DFT results

Task: estimate the PET-OMAD-S (machine-learned potential) result for a C11b CuHf$_2$(001) slab (t$_{film}$ = 11.0 Å).
Answer: surface energy 2.28 J/m²

Task: estimate the PBE+D3(BJ) result for Na$_2$KCs (space group P4/mmm, #123).
Answer: formation energy 0.04 eV per atom

Task: estimate the DFT-HSE06 result for In$_2$AlSc$_3$N$_6$ (space group P31m, #157).
Answer: computed widest gap near the Fermi level 2.711 eV and computed gap between filled and empty levels 2.711 eV

Task: estimate the PET-OMAD-S (machine-learned potential) result for a sheet of Y4C4IBr3.
Answer: energy of mixing from YCBr and YCI as such sheets 0.816 meV/atom

Task: estimate the PET-OMAD-S (machine-learned potential) result for Sc3In2N5 (space group Immm) (remark: without LO-TO splitting).
Answer: highest zone-center phonon 601 cm⁻¹

As measured, AlAs (F-43m) has a volume of 22.67 Å³/atom (diffraction).
Task: estimate the PET-OMAD-S (machine-learned potential) result for zinc-blende AlAs (space group F-43m).
Answer: volume 22.9 Å³ per atom

Q: What does DFT-PBEsol give for a two-dimensional structure of PtSnS$_2$TeSe?
A: The formation energy is -0.31 eV per atom.

Q: What does SevenNet-l3i5 (machine-learned potential) give for an Al-for-Si substitution in Rh$_2$ThSi$_2$ (space group I4/mmm, #139) (substitution level 1/10)?
A: The substitution energy is 0.21 eV.

Q: What does PET-OMAD-S (machine-learned potential) give for Sn substituting for Bi in zinc-blende GaBi (space group F-43m) (1 in 16)?
A: The substitution energy is 0.09 eV.

Q: What does DFT-PBE give for an Al$_3$GaN$_3$P(11-20) slab (space group P3m1, #156) (t$_{film}$ = 6.6 Å)?
A: The surface energy is 0.86 J/m².

Q: What does DFT-r2SCAN give for Zn$_4$CaSrP$_4$ (space group C2/m, #12)?
A: The formation energy is -0.83 eV per atom.

Task: estimate the DFT-PBE result for InSb (space group Cmc21) (under +3.6% of biaxial strain in the (11-20) plane).
Answer: lattice constant a 4.594 Å, lattice constant b 8.365 Å and lattice constant c 7.946 Å

Q: What does DFT-PBE give for the (10-10) surface of Pd6Ge2Si (space group P-62m) (11.6 Å film)?
A: The mean distance to the nearest neighbour is 2.499 Å, the distance between the film's outermost nuclei is 9.908 Å and the shortest distance between two atoms is 2.421 Å.

Task: estimate the DFT-PBE result for a SnGe(110) slab (space group F-43m, #216) (hydrogen-terminated film, 8.8 Å thick).
Answer: surface energy relative to the bulk and H2 molecules 0.421 J/m²

Q: What does PBEsol0 give for a Sc-for-Mo substitution in MoWS$_2$Se$_2$ (space group P-6m2, #187) (substitution level 1/4) (remark: doubtful: the moment doesn't fit the electron count, so bands are partly filled on this k-mesh)?
A: The computed gap between filled and empty levels is 0.000 eV, the net spin moment of the cell is 2.5 μB and the largest spin moment on one atom is 0.546 μB.

Q: What does DFT-PBE give for an AlSc$_3$N$_4$(11-20) slab (space group R-3m, #166) (t$_{film}$ = 7.8 Å)?
A: The ionization energy is 3.37 eV.